Simulation summary

| compound | space group | system | functional | calculated band gap Eg [eV] | experiment |
|---|---|---|---|---|---|
| FeB4 | Pnnm | +1% uniaxial strain along [010] | PBEsol | 0.00 | unstrained FeB4 (Pnnm): band gap 0 eV (a metal, no gap) |